compound & space group & system & method & remark & result & experimental value \\
\hline
monoclinic Cu$_{3}$NiLaCa & Cm, no. 8 & - & r2SCAN meta-GGA & - & atomic volume 19 Å3/atom & - \\
cubic CdNi$_{4}$Ce & F$\bar{4}$3m, no. 216 & - & r2SCAN meta-GGA & - & total magnetic moment per atom 0.0 μB/atom & - \\
Si: the Si(001) surface with 3 Cl, 1 P and 1 Si added, structure b2b2f3 & - & - & our DFT code (PBEsol) & - & ΔE vs. initial structure -0.08 eV & - \\
Na2Zn(SeO4)2·2H2O & P-1 & - & r2SCAN meta-GGA & - & atomic volume 11 Å3/atom & volume 10.91 Å³/atom (diffraction) \\
hexagonal Nb$_{5}$Ge$_{3}$B & P6$_{3}$/mcm, no. 193 & - & r2SCAN meta-GGA & - & mass per unit volume 8.33 g/cm3; energy above the lowest-energy combination of other phases -9 meV/atom; cohesive energy 6.19 eV per atom; DOS at E$_{F}$ 0.49 per eV per atom & - \\
Nd2NiAs2 & P-4m2 & - & GGA-PBE & - & atomic volume 23 Å3/atom & - \\
tetragonal CoPrGe & P4/nmm, no. 129 & - & r2SCAN meta-GGA & - & atomic volume 20 Å3/atom & volume 19.67 Å³/atom (diffraction) \\
B2 YMg & Pm-3m & - & r2SCAN meta-GGA & - & atomic volume 28 Å3/atom & volume 27.20 Å³/atom (diffraction) \\
cubic TaLi$_{3}$Te$_{4}$ & P$\bar{4}$3m, no. 215 & - & HSE06 hybrid DFT & - & calculated E$_{gap}$ 2.4 eV & - \\
rhombohedral BC$_{2}$N & R3m, no. 160 & H interstitial & r2SCAN meta-GGA & - & binding energy for single-H insertion -3.86 eV; relaxation volume of one H interstitial 5.3 Å^3; change in total magnetization of the cell upon insertion of one H atom 0.50 μ_B & - \\
CsCaZrF7 & Cmcm & - & r2SCAN meta-GGA & - & calculated E$_{gap}$ 6.8 eV & - \\
Ba–O in 4 nm of Al1Ga17In18N36 & - & - & HSE06 configuration-coordinate curves, with band edges from PBE+U shifted to HSE06 & - & electron capture barrier ΔE$_{b}$ 0.124 eV & - \\
monoclinic PdAsP & Cc, no. 9 & - & r2SCAN meta-GGA & - & total magnetic moment per atom 0.0 μB/atom & - \\
HfO$_{2}$:Mg with a 3-fold V$_{O}$ beside the dopant (Δμ(O) = −4.5 eV) & - & - & VASP (HSE06 single points, Freysoldt) & Fermi level 2 eV below the conduction edge & E$_{form}$ 2.05 eV & - \\
monoclinic InAsO$_{4}$ & P2$_{1}$/c, no. 14 & - & r2SCAN+rVV10 & - & atomic volume 11 Å3/atom & - \\
rhombohedral AlGa$_{2}$ScO$_{6}$ & R3, no. 146 & - & r2SCAN meta-GGA & - & hydrogenic donor binding energy 33.27 meV; donor Bohr radius 14.6 Å; ε$_{static}$ (point-charge screening) 14.7 & - \\
(103) orthorhombic GaTh$_{2}$LaAs$_{2}$ surface & Imm2, no. 44 & - & RPBE & - & DFT (RPBE) adsorption energy for N* -1.23 eV & - \\
(101) tetragonal RhThSbP surface & P4/nmm, no. 129 & - & PET-MAD, on structures that it relaxed and DFT didn't & on (101), nearest to Sb and Th & machine-learned force field (MLFF) energy of side-by-side N$_{2}$ dissociation products at MLFF-optimized geometries 0.08 eV & - \\
tetragonal RuLaGe & P4/nmm, no. 129 & - & r2SCAN meta-GGA & - & mass per unit volume 7.80 g/cm3; cohesive energy 5.45 eV per atom; DOS at E$_{F}$ 0.811 per eV per atom & - \\
LiAg2VO4 & Pmn21 & - & r2SCAN meta-GGA & - & total magnetic moment per atom 0.0 μB/atom & - \\
tetragonal ThGeSi & I$\bar{4}$m2, no. 119 & no spin & r2SCAN+rVV10 & - & E$_{form}$ -0.6 eV per atom & - \\
(111) orthorhombic AuY surface & Cmcm, no. 63 & - & r2SCAN+rVV10 & - & E$_{vac}$ − E$_{F}$ 3.5 eV & - \\
hexagonal Ti$_{5}$Ge$_{3}$ & P6$_{3}$/mcm, no. 193 & - & r2SCAN meta-GGA & - & atomic volume 16 Å3/atom & volume 16.06 Å³/atom (diffraction) \\
triclinic VTi$_{4}$GaO$_{12}$ & P1, no. 1 & - & r2SCAN+rVV10 & - & total magnetic moment per atom 0.0 μB/atom & - \\